According to HSE, NiBi$_2$O$_6$ [P4$_2$/mnm, No. 136] (FM state) has a max. atomic spin moment m$_s$ of 1.703 μ_B.

According to r²SCAN, Mn$_3$Pb [P6$_3$/mmc, No. 194] (at 2 GPa) has a volume of 17.6 A^3/atom.

At the GGA-PBEsol level, K2Li2CuPdS4 [Cm] shows a volume of 21.1 A^3/atom.

According to PET-OMat-S (machine-learned potential), MnNi$_3$S$_4$ [P$\bar{4}$3m, No. 215] has a B$_0$ of 50 GPa.

At the r²SCAN level, Cr$_6$InSi [Pm$\bar{3}$, No. 200] (-2% isotropic strain within the (001) plane) shows a crystallographic density D$_x$ of 7.772 g cm⁻³, a mean nearest-neighbor separation of 2.138 angstrom, a shortest Si–X distance (X in the first shell) of 2.485 angstrom, a maximum first-shell bond length around silicon of 2.545 angstrom and a strain perpendicular to the (001) plane of 1.349 %.

In the lab, CO2 (solid, Pa-3) shows a refractive index of 1.41 (at 589 nm). According to GGA-PBEsol, CO$_2$ [P2$_1$/c, No. 14] has a lowest zone-center optical phonon frequency (negative if imaginary) of -210.4 cm^-1, an orientationally averaged electronic relative permittivity ε$_r$,∞ of 3.439 and a directionally averaged long-wavelength refractive index of 1.855.

At the r2SCAN+rVV10 level, Cu$_2$Se$_3$ [Cmcm, No. 63] (+2.4% isotropic strain within the (010) plane) shows a lattice constant a of 6.445 angstrom, a lattice constant b of 12.45 angstrom, a c-axis length of 5.409 angstrom, a crystallographic density D$_x$ of 5.573 g cm⁻³, a mean nearest-neighbor separation of 2.415 angstrom and a shortest Cu–X distance (X in the first shell) of 2.454 angstrom.

When Cu2FeSiS4 (Pmn21) is measured, the ordered moment is 2.9 μB (for Fe, give or take 0.1, at 2 K, by neutron diffraction, on a powder). At the WC level, Cu$_2$FeSiS$_4$ [Pmn2$_1$, No. 31] (parallel spins) shows a max. atomic spin moment m$_s$ of 3.033 μ_B.

At the GGA-PBEsol level, ZrTa$_4$Mo [Amm2, No. 38] shows a mean density of states in a window of roughly ±0.2 eV centred on E$_F$ of 1.327 states/eV per atom.

According to SCAN, Sr$_3$Al$_3$Ge$_2$TaO$_{14}$ [P321, No. 150] (with the lattice vectors of Sr$_3$Ga$_3$Ge$_2$TaO$_{14}$) has an electron band mass of 0.46 m_e.

At the rVV10 level, C12H8AgN5O3 [C2, #5] (remark: without LO-TO splitting) shows an ω$_{max}$(Γ) of 3142 cm^-1.

At the GGA-PBEsol level, HfPd$_9$Ga$_2$ [P4/mmm, No. 123] (with the lattice vectors of HfPd$_9$Sn$_2$) shows a B$_0$ of 139 GPa.

According to GGA-PBEsol, LuSF [R$\bar{3}$m, No. 166] (shear strain of +3.38% between the [0001] and [11$\bar{2}$0] directions) (remark: without LO-TO splitting) has an ω$_{max}$(Γ) of 464 cm^-1.

According to GGA-PBEsol, Ge4Sn2STe5 [P3m1] has a heat of formation of -0.18 eV atom⁻¹.

At the r²SCAN level, Zn$_2$PbTe$_4$ [I$\bar{4}$2m, No. 121] (remark: doubtful) shows a c-axis length of 12.59 angstrom and an avg. NN distance at the Pb site (4 neighbors) of 2.930 angstrom.

According to r²SCAN, scheelite-type LuVO$_4$ (+1.6% isotropic strain within the (001) plane) has an electron band mass of 2.29 m_e.

According to GGA-PBEsol, Na$_4$Ga$_3$Ge [Pmm2, No. 25] has a volume of 25.8 A^3/atom.

According to GGA-PBEsol, NbCu$_7$ [Fm$\bar{3}$m, No. 225] (remark: doubtful) has an electron spin polarization in an energy window around E$_F$ of 25.16 %.

At the PET-OMAD-S (machine-learned potential) level, Na$_4$HClBr$_2$ [P2/m, No. 10] shows a heat of formation of -1.30 eV atom⁻¹.

According to GGA-PBEsol, ZnIn$_3$AsTe$_4$ [P1, No. 1] has a calculated lowest direct band-gap energy E$_{dir}$ of 0.530 eV.

At the GGA-PBEsol level, Mn3Sn [P63/mmc] shows a volume of 13.2 A^3/atom.

At the PBEsol+D3 level, In$_3$GaP$_3$Sb [Cm, No. 8] (uniaxially strained by +1.5% along [010]) shows a calculated VBM–CBM gap of 0.00 eV.

At the GGA-PBEsol level, U$_2$OsC$_2$ [I4/mmm, No. 139] (+2.4% isotropic strain within the (001) plane) shows a lowest zone-center optical phonon frequency (negative if imaginary) of 87.60 cm^-1.

According to r²SCAN, Al$_3$N$_2$P [Cmc2$_1$, No. 36] (with the lattice vectors of Ga$_3$N$_2$P) (remark: doubtful) has an electron band mass of 0.41 m_e.